Simulation summary

| Compound | Symmetry | Case | Method | Result | experiment |
|---|---|---|---|---|---|
| Sr2TaO6B | P2_1/m | - | HSE06 | computed direct gap E_g^dir 5.11 eV | - |
| SBr3 | Pm-3m | - | r2SCAN+D4 | computed band gap 0.0 eV | - |
| P3N5H4Br6 | Cm | - | r2SCAN+D4 | formation energy from the elements -0.4 eV per atom | - |
| LaCO3F | P-62m | - | PBE0 | formation energy from the elements -2.9 eV per atom | - |
| BePdF6 | P1 | - | r2SCAN+rVV10 | average volume per atom 11 A^3/atom | - |
| Pt8Mn9B2 | Cmmm | - | r²SCAN | average volume per atom 14 A^3/atom | - |
| Mn3OF4 | C2/c | - | r2SCAN+U | net magnetization 0.0 μB/atom | - |
| RbCuVS4 | I-4 | - | r²SCAN | ρ_calc 3.12 g cm⁻³; E_coh per atom 3.92 eV per atom; total density of states (TDOS) at E_F 0.61 per eV per atom | - |
| NaFeW2O8 | P2/c | - | r2SCAN+U | average volume per atom 12 A^3/atom | - |
| YCo2O4 | I41/a | - | r²SCAN | ρ_calc 6.03 g cm⁻³; signed distance to the hull of all other phases (positive above) 102 meV per atom; E_coh per atom 5.70 eV per atom | - |
| VCr3O6 | P-1 | - | r2SCAN+U | ρ_calc 5.12 g cm⁻³; signed distance to the hull of all other phases (positive above) 3 meV per atom | - |
| NiScAsO6 | P312 | compare: mixture | RPBE against the same mixture | E_RPBE(compound) − E_RPBE(competing-phase mixture) -22 meV per atom | - |
| delafossite InAgO2 | - | - | r²SCAN | net magnetization 0.0 μB/atom | - |
| PaGdO4 | I4_1/amd | - | r²SCAN | average volume per atom 13 A^3/atom | - |
| GeSi2O6 | I-42m | - | r²SCAN | computed band gap 5.7 eV | - |
| Hg2As2PBr | C2/c | - | r2SCAN+rVV10 | average volume per atom 24 A^3/atom | - |
| NbF5 | C2/m | - | r²SCAN | computed band gap 5.8 eV | - |
| Mn6Li2Na3P6 | Cmm2 | - | PBE | net magnetization 0.0 μB/atom | - |
| Ru3La8I2Cl2 | C2/m | - | r2SCAN+rVV10 | net magnetization 0.0 μB/atom | - |
| wurtzite-derived orthorhombic SnZnN2 | Pna2_1 | - | mBJ | computed offset of the smallest direct gap above E_g from the modified Becke–Johnson (mBJ) potential 0.00 eV | - |
| Ba2AlPaO6 | Fm-3m | - | r²SCAN | net magnetization 0.0 μB/atom | - |
| rock-salt ZrN | Fm-3m | - | r²SCAN | shear modulus 157 GPa; E 392 GPa | shear modulus 153 GPa (rock salt, average shear modulus), Young's modulus 500 GPa (cubic) |
| LaCdSn | P63/mmc | - | PBE | computed band gap 0.0 eV | - |
| Ba2SrF6 | P-3m1 | - | r²SCAN | average volume per atom 19 A^3/atom | - |
| AuICl | Ibam | - | r2SCAN+rVV10 | net magnetization 0.0 μB/atom | - |
| Cs3NiO4 | P-1 | - | r2SCAN+U | formation energy from the elements -1.2 eV per atom | - |
| PbZrO4 | I41/a | - | r²SCAN | formation energy from the elements -2.3 eV per atom | - |
| ramsdellite TiO2 | - | - | r2SCANh | average volume per atom 11 A^3/atom | volume 11.43 Å³/atom (diffraction) |
| Na2Cu2ZnTe3 | P63mc | - | r²SCAN | average volume per atom 25 A^3/atom | - |
| Ni6MnO7 | C2/m | - | r2SCAN+U | formation energy from the elements -1.3 eV per atom | - |
| Ca2Al2O5 | Pmc21 | - | HSE06 | computed direct gap E_g^dir 5.10 eV | - |
| NbCu2LiSe4 | I-4 | - | HSE06 | computed direct gap E_g^dir 1.77 eV | - |